Computed values

crystal; symmetry; theory; result; experiment
CaB4O7; P2_1/c, no. 14; DFT (r2SCAN); calculated minimum direct band gap 6.39 eV; -
Rh2S3; Pbcn, no. 60; DFT (r2SCAN); cell volume per atom 15.8 Å3/atom; volume = 15.54 Å³/atom (diffraction)